Computed values

DFT-HSE06 predicts that Co3O6Y (C2/m) (temperature: 300) has a HSE06 lattice thermal conductivity κ_lat in the c direction at room temperature from the phonon Boltzmann equation of 19.86 W/mK.
r2SCAN0 gives Hf3K2O8 (P2_1/m) a calculated lowest direct bandgap of 5.21 eV and a mass density of 5.56 g/cm^3.
r2SCAN, of the electrons alone, at long wavelengths predicts that Sr2Be2Al2O7 (R-3m) has an optical birefringence of 0.068 and an optical index n of 1.598.
DFT-r2SCAN predicts that Ni2CrWO8 (Pmma) has a bulk modulus B of 80 GPa.
r2SCAN, with independent particles gives IrSb3Th (Pbcm) (gap: HSE06) a film thickness required to reach an optical density of 3 at 193 nm of 43 nm, a Re(ñ) of the film at 193 nm of 1.57 and an extinction coefficient k of the film at 193 nm of 2.49.
r2SCAN+rVV10 predicts that the (111) surface of BaTiTeO6 (Pmc21) has a surface energy σ of 1.26 J/m2.
DFT-r2SCAN predicts that GeHfN4V (P4_122) has a maximum atomic magnetic moment μ_max of 0.68 μ_B, a saturation magnetization of 0.00 T, a magnitude of the spin polarization at the Fermi level of 0.00 % and an energy gain of the FM state over the most stable alternative spin configuration of -34.6 meV per magnetic atom.
DFT-r2SCAN predicts that Li2PdSi (R-3m) has a cell volume per atom of 13.2 Å3/atom.
DFT-r2SCAN gives Al4As2Cu (R-3m) a cell volume per atom of 20.0 Å3/atom.
DFT-HSE06 predicts that ZnGa2SnN4 (I-42m) (temperature: 300) has a HSE06 lattice thermal conductivity κ_lat in the c direction at room temperature from the phonon Boltzmann equation of 75.99 W/mK.
DFT-PBEsol gives P3Pd (Im-3) a mass density of 4.96 g/cm^3, an E_hull (compound itself excluded from the hull) of 22 meV atom⁻¹ and a DOS(EF) of 0.48 per eV per atom. When it is measured, the density is 5.787 g/cm³ (x-ray).
DFT-r2SCAN gives NbTa (Pm-3m) a spectral bandwidth of optical hyperbolicity of 0.00 eV, a chroma C* of 6, a CIE L* of 72, a colour coordinate a* of 5, a CIELAB b* of -4 and a minimum ħω_p over polarizations of 8.99 eV.
perturbation theory (r2SCAN) predicts that alpha-SSn (Pnma) (temperature: 600, bands: hse06, carriers: holes, doping: 19) has a high-frequency dielectric constant used as input to AMSET of 12.4.
DFT-r2SCAN gives Fe2LiSi2Ta (P-3m1) a bulk modulus B of 89 GPa.
HSE06, on the structure from r2SCAN+U gives O4TiV (I4_1md) an optical dielectric constant of 6.84.
DFT-r2SCAN predicts that LiNRu7 (Imm2) has an enthalpy of formation of -0.07 eV atom⁻¹.
DFT-r2SCAN predicts that Co3Ge2Mg (P6/mmm) has a magnetization M of 0.00 μ_B/atom.
DFT-PBEsol predicts that an AlCu2NZr3(100) slab (Fd-3m) has a surface energy σ of 2.22 J/m2.
DFT-r2SCAN predicts that ScAsO4 (Cmmm) has a degree of cancellation of the positive thermal expansivity contribution by negative-γ phonon modes at room temperature (r2SCAN meta-GGA) of 2 % and an orientationally averaged coefficient of linear thermal expansion αL at room temperature from fully quasiharmonic r²SCAN calculations of 6.3 ppm/K.
r2SCAN+rVV10 predicts that AsBr2GaHg (Fddd) has a mass density of 5.90 g/cm^3, an E_hull (compound itself excluded from the hull) of 13 meV atom⁻¹ and an E_coh per atom of 2.54 eV atom⁻¹.
DFT-r2SCAN predicts that the (101) surface of Hf3TiNi4Ge4 (Pm) (no spin) has a surface energy σ of 2.06 J/m2.
DFT-r2SCAN predicts that CaHfN3Zr (P-3m1) has a cell volume per atom of 12.6 Å3/atom.
HSEsol predicts that Bi8SiF6 (P1) has a calculated lowest direct bandgap of 0.79 eV, a mass density of 8.21 g/cm^3 and an E_hull (compound itself excluded from the hull) of 79 meV atom⁻¹.
DFT-r2SCAN gives SrN4 (Pnma) a mass density of 3.32 g/cm^3, an E_hull (compound itself excluded from the hull) of 67 meV atom⁻¹ and an E_coh per atom of 4.52 eV atom⁻¹.
DFT-r2SCAN predicts that O6Pt2Ti (Pnnm) has a cell volume per atom of 10.7 Å3/atom.
DFT-HSE06 gives Cd2Ge3S5Te (Cc) a calculated lowest direct bandgap of 2.28 eV.
DFT-r2SCAN predicts that F6SnTi (P1) has an εs of 20.5.
DFT-HSE06 gives Cr2O4Sr (Pnma) a cell volume per atom of 10.9 Å3/atom. Measurements on Cr2O4Sr (Pmmn) find a volume of 12.51 Å³/atom (diffraction).
DFT-HSE06 gives As8Cl8FGa8Ge2H9 (P3m1) a calculated bandgap of 1.24 eV.
DFT-r2SCAN predicts that a H4NiSm(111) slab (Cmcm) (treated as non-magnetic) has a work function Φ of 3.60 eV.
DFT-r2SCAN predicts that CaOS2Zn2 (P3m1) has a cell volume per atom of 18.1 Å3/atom.
r2SCAN+rVV10 predicts that CdGeTe2 (R3m) has a mass density of 5.54 g/cm^3, an E_hull (compound itself excluded from the hull) of 209 meV atom⁻¹ and an E_coh per atom of 2.68 eV atom⁻¹.